Task: estimate the DFT (LDA) result for Ta3HfBe8 (space group Fmmm) (remark: doubtful: it includes the strain energy of another functional's geometry).
Answer: enthalpy of formation -0.2 eV/atom

Q: What does MACE-MPA-0 (machine-learned potential) give for InPd5Zr4 (space group P4/mmm) (uniaxial strain ε = -1% along [110])?
A: The energy relative to the unstrained structure is 0.362 meV/atom and the uniaxial stress (tension positive) is -0.597 GPa.

Task: estimate the hybrid DFT (HSE06) result for CuAgAl2S2Te2 (space group C2) (P1 order with 50% unlike pairs).
Answer: average volume per atom 24 Å³/atom

In the lab, unstrained GaAs (F-43m) shows a volume of 22.59 Å³/atom (diffraction).
Q: What does HISS give for SC16 GaAs (uniaxial strain ε = +1% along [110])?
A: The average volume per atom is 21 Å³/atom.

Task: estimate the DFT (r2SCAN) result for Sn3CuNi3 (space group Cm).
Answer: average DOS within approximately ±0.2 eV of the Fermi level 0.507 states/eV per atom

Task: estimate the hybrid DFT (HSE06) result for Mg3Cd4Se7 (space group R3m).
Answer: computed bandgap 1.9 eV

Task: estimate the HISS result for Ru7Rh2Ni (space group P3m1) (-1.5% biaxial strain in the (0001) plane).
Answer: average DOS within approximately ±0.2 eV of the Fermi level 0.619 states/eV per atom, energy relative to the unstrained structure 13.24 meV/atom and avg. in-plane stress (+ = tension) -11.54 GPa

Task: estimate the r²SCAN+rVV10 result for TiSTe (space group P2/m).
Answer: enthalpy of formation -1.2 eV/atom

Task: estimate the M06-2X result for C2Cl4N3P (space group Cmcm) (biaxial ε∥ = -0.5%, (001) plane).
Answer: computed bandgap 7.5 eV

Task: estimate the DFT-PBEsol result for AgMnZnAsTe4 (space group I-4) (on the lattice of AgLiMnAsTe4).
Answer: maximum spin magnetic moment on a single atom 4.034 Bohr magnetons

Q: What does DFT-PBEsol give for Ga3Co6Fe (space group P2_1/m) (remark: without LO-TO splitting)?
A: The highest Γ-point phonon frequency is 296 cm-1.

Task: estimate the r²SCAN+rVV10 result for Pd5PbAs (space group P4/mmm) (-2.4% biaxial strain in the (001) plane).
Answer: average volume per atom 16 Å³/atom

Task: estimate the HSE12 result for Sr4Te3 (space group R-3m).
Answer: computed bandgap 0.0 eV

Task: estimate the hybrid DFT (HSE06) result for TaNbCo4 (space group P-6m2).
Answer: computed bandgap 0.0 eV

Q: What does DFT (r2SCAN) give for PbCs2Cl2At2 (space group I4/mmm)?
A: The elastic constant C13 is 4.51 GPa, the elastic constant C33 is 24.27 GPa, the elastic constant C44 is 2.23 GPa and the νH is 0.317.

Q: What does PET-OMat-S (machine-learned potential) give for ZnAuCuPd2 (space group Cmcm)?
A: The enthalpy of formation is -0.3 eV/atom.

Task: estimate the HSE06+D3(BJ) result for PtHf2S6 (space group R-3).
Answer: computed minimum direct band gap 2.384 eV

Q: What does TASK give for Ga2Ca3O6 (space group I4/mmm) (uniaxial strain ε = +2% along [100])?
A: The computed minimum direct band gap is 3.975 eV.

Task: estimate the DFT (r2SCAN) result for Pb2ZnWO6 (space group I4/m).
Answer: average electron effective mass 1.48 m_0

When unstrained TiGe2 (Fddd) is measured, the volume is 15.97 Å³/atom (diffraction).
Task: estimate the DFT (LDA) result for TiSi2-type TiGe2 (uniaxial strain ε = +3% along [100]).
Answer: average volume per atom 16 Å³/atom

Q: What does PET-MAD-S 1.6 (machine-learned potential) give for GaAlPt2Ca (space group P4/nmm)?
A: The softest optical mode frequency at q = 0 (negative if unstable) is 47.76 cm-1.

Task: estimate the WC result for PdF2 (space group Pa-3).
Answer: average DOS within approximately ±0.4 eV of the Fermi level 0.722 states/eV per atom

Q: What does DFT (r2SCAN) give for Ti2Hg3Rb2S8 (space group P-1)?
A: The computed minimum direct band gap is 2.218 eV.

Q: What does HSE06+D3(BJ) give for C4H12P10S8 (space group P-1)?
A: The computed minimum direct band gap is 1.020 eV.

Q: What does rVV10 give for C20H8Se2 (space group P21/c)?
A: The mh* (harmonic average over directions) is 3.798 m_0.

Q: What does PET-OMAD-S (machine-learned potential) give for In4BaSb2 (space group C2/m) (shear strain of +2.25% between the [001] and [010] directions)?
A: The energy relative to the unstrained structure is 0.774 meV/atom and the tangential stress is 0.375 GPa.

Task: estimate the hybrid DFT (HSE06) result for BeCdPb2Te4 (space group P3m1).
Answer: computed minimum direct band gap 1.371 eV and mh* (harmonic average over directions) 0.528 m_0

Task: estimate the HSE12s result for Co7W (space group Fm-3m) (remark: doubtful).
Answer: average volume per atom 14 Å³/atom

Q: What does optB88-vdW give for CuIrRuNb (space group Pmmm) (biaxial ε∥ = +2.4%, (001) plane)?
A: The average DOS within approximately ±0.2 eV of the Fermi level is 0.955 states/eV per atom, the average electron speed at the Fermi level is 2.903 10⁵ m/s, the energy relative to the unstrained structure is 16.18 meV/atom and the avg. in-plane stress (+ = tension) is 7.319 GPa.

Q: What does DFT (LDA) give for TiZr3Se8 (space group P-43m)?
A: The average volume per atom is 23 Å³/atom.

Q: What does DFT (r2SCAN) give for Cu2VGe (space group I4/mmm) (uniaxial strain ε = +2% along [110])?
A: The average volume per atom is 13 Å³/atom.

Q: What does PET-OMat-S (machine-learned potential) give for BiCu3Se4 (space group I-42m) (remark: without LO-TO splitting)?
A: The highest Γ-point phonon frequency is 199 cm-1.